Crystal & Space group & Case & Functional & Remark & Calculated band gap E$_g$ [eV] & measured \\
\hline
tetragonal ZnMg$_5$O$_6$ & #115 & at a pressure of 1.5 GPa & optPBE-vdW & - & 2.44 & - \\
tetragonal Al$_4$Zr$_5$Y & #123 & - & HSE06 hybrid DFT & - & 0.00 & - \\
wurtzite ZnTe & - & shear strain of +3.38% between the [0001] and [1$\bar{1}$00] directions & DD-RSH-CAM & - & 2.43 & ZnTe (P63mc): band gap 2.3 eV (nanostructure, micro-photoluminescence of single nanowires at room temperature) \\
rhombohedral Sc$_2$Te$_3$ & #167 & - & mBJ & - & 0.79 & - \\
monoclinic Al$_2$NP & #8 & -3% [100] uniaxial strain, lateral dimensions fixed & SCAN & - & 0.54 & - \\
CuSiTe3 & R-3 & - & optPBE-vdW & - & 0.00 & - \\
rhombohedral GaMg$_3$Ba$_2$ & #166 & - & HSEsol & - & 0.00 & - \\
L12 Pd$_3$Fe & - & ε$_{biax}$ = +4.5% in the (110) plane, all other strains zero & WC & - & 0.00 & unstrained Pd3Fe (Pm-3m): band gap 0 eV (a metal, no gap) \\
rhombohedral ordered Mg$_{0.5}$Hg$_{0.5}$S & #160 & at a pressure of 2 GPa & HSE06 hybrid DFT & - & 1.73 & - \\
orthorhombic TiZrMgO$_5$ & #36 & - & HISS & - & 5.82 & - \\
monoclinic ordered HgAl$_{0.5}$Ga$_{1.5}$Se$_2$ & #8 & - & HSE06 hybrid DFT & doubtful: the cells may differ in a second way, such as a distortion that only some of them made, so their differences needn't come from the stated change & 1.88 & - \\
LiNiAl2 & Fm-3m & - & HISS & - & 0.00 & - \\